## ordered Hf₀.₇₅Zr₀.₂₅Se₁.₂₅S₀.₇₅, atomically thin sheet
DFT (r2SCAN) results
harmonic mean of the directional hole effective masses: 0.212 m_e
enthalpy of mixing from the two-dimensional end members Hf₃ZrS₈ and Hf₃ZrSe₈ of the same structure type: 0.494 meV atom⁻¹

## ordered MgSn₀.₅Si₀.₅O₃ in R3
DFT (PBE) results
remark: doubtful
harmonic mean of the directional hole effective masses: 2.117 m_e

## ordered Mg₀.₅Cd₀.₂₅Zn₀.₂₅S in Pm
DFT (PBEsol) results
harmonic mean of the directional hole effective masses: 0.650 m_e
G_H: 20.04 GPa
Young's modulus E in the Hill approximation: 54.34 GPa
highest Gamma-point phonon wavenumber of the calculated cell: 356.0 cm-1
Poisson's ratio (Voigt–Reuss–Hill average): 0.355
longitudinal acoustic velocity (polycrystalline average): 5.197 km s⁻¹

## Ba2 Cl2 P1 Rb1 in P-6m2
DFT (PBEsol) results
remark: doubtful
harmonic mean of the directional hole effective masses: 5.491 m_e

## Bi2 S2 Se1 in Pm, atomically thin sheet, 2 layers thick
PBE+D3(BJ) results
harmonic mean of the directional hole effective masses: 6.438 m_e

## CdMnTe2 in P3m1
DFT (PBE) results
remark: not the ground state
harmonic mean of the directional hole effective masses: 0.253 m_e
maximum site-projected spin moment: 4.667 Bohr magnetons

## brucite-type H₂NiO₂
DFT (LDA) results
harmonic mean of the directional hole effective masses: 1.294 m_e
maximum site-projected spin moment: 1.575 Bohr magnetons
lab value: ordered moment = 2 μB (beta, brucite type, powder, for Ni, neutron diffraction)

## beryllium zinc oxide (Be₃ZnO₄) in Amm2
DFT (PBE) results
harmonic mean of the directional hole effective masses: 1.305 m_e

## alpha-magnesium sulphate
DFT (PBEsol) results
remark: doubtful
harmonic mean of the directional hole effective masses: 2.631 m_e

## Ga5 In1 S2 Se4 in Cm
PBE+D3(BJ) results
harmonic mean of the directional hole effective masses: 0.252 m_e

## strontium calcium magnesium fluoride (Sr₂CaMgF₈) in I4/mmm
DFT (PBEsol) results
harmonic mean of the directional hole effective masses: 2.207 m_e
highest Gamma-point phonon wavenumber of the calculated cell: 393.2 cm-1

## ordered Sn₀.₂₅Ge₀.₂₅Si₀.₅O₂ in P-1
SCAN results
harmonic mean of the directional hole effective masses: 1.389 m_e